{"compound": "V2MgO6", "space_group": "C2/m, #12", "method": "r2SCAN", "remark": "doubtful: this method may have relaxed the cell to another structure than the given one", "lowest optical phonon at the zone centre (negative if imaginary) [cm⁻¹]": 107.0, "mean electronic relative permittivity": 3.885}
{"compound": "SrCu2SiAs", "space_group": "I4mm", "method": "r2SCAN", "phonon-limited resistivity at 300 K [μΩ cm]": 17}
{"compound": "PbBrI", "space_group": "P21/m", "system": "+2% biaxial strain in the (100) plane, other dimensions held", "method": "rVV10", "remark": "without LO-TO splitting", "top optical phonon [cm-1]": 113}
{"compound": "AlCu", "space_group": "P2/m, #10", "method": "r2SCAN", "electron-phonon coupling constant λ": 0.285, "electrons' mean free path at 300 K [nm]": 15.87}
{"compound": "Ca2CuN2", "space_group": "C2/m", "method": "PBEsol+DMFT", "largest lasting moment of a d shell in the paramagnet [μB]": 0.000, "largest instantaneous moment of a d shell [μB]": 0.469}
{"compound": "Mo3Nb2Al", "space_group": "Cmmm, #65", "method": "HSE06", "remark": "without LO-TO splitting", "top optical phonon [cm-1]": 354}
{"compound": "wurtzite BP", "method": "r2SCAN", "lowest optical phonon at the zone centre (negative if imaginary) [cm⁻¹]": 223.9, "mean electronic relative permittivity": 8.677, "long-wavelength refractive index (mean over directions)": 2.946, "birefringence (extraordinary less ordinary index)": 0.086, "experiment": "BP (F-43m): refractive index = 3.1 (at 589 nm); BP (zinc-blende, F-43m): electronic permittivity = 8.2"}
{"compound": "Sn2Co2Ni", "space_group": "P3m1, #156", "method": "HSE06", "calculated band gap [eV]": 0.0}
{"compound": "SrNbNO2", "space_group": "P4mm", "system": "on the lattice of BaNbNO2", "method": "SCAN+rVV10", "calculated smallest direct gap [eV]": 1.859, "experiment": "unstrained SrNbNO2 (perovskite, I4/mcm): band gap = 1.8 eV (powder, UV-vis diffuse reflectance spectroscopy)"}
{"compound": "GaAgPtPd", "space_group": "I4/mmm, #139", "system": "biaxial ε∥ = +1%, (001) plane", "method": "vdW-DF-cx", "density of states within about 0.2 eV of the Fermi level [states/eV per atom]": 0.290}
{"compound": "GaIn2BAs4", "space_group": "P3m1", "method": "r2SCAN", "remark": "without LO-TO splitting", "top optical phonon [cm-1]": 593}
{"compound": "InAuI4", "space_group": "I-4, #82", "method": "HSE06", "volume [Å³/atom]": 45}
{"compound": "Mo3Ta2Nb", "space_group": "Cmm2, #35", "method": "SevenNet-l3i5 (machine-learned potential)", "remark": "without LO-TO splitting", "top optical phonon [cm-1]": 218}
{"compound": "wurtzite BAs", "space_group": "P6_3mc, #186", "method": "HSE06", "calculated band gap [eV]": 1.8, "experiment": "BAs (F-43m): band gap = 1.8 eV (approximate value)"}
{"compound": "AlWV4", "space_group": "P4/mmm, #123", "method": "HSE06", "density of states within about 0.4 eV of the Fermi level [states/eV per atom]": 0.610}
{"compound": "Al3PSb2", "space_group": "P3m1, #156", "method": "HSE06", "energy of formation [eV/atom]": -0.4}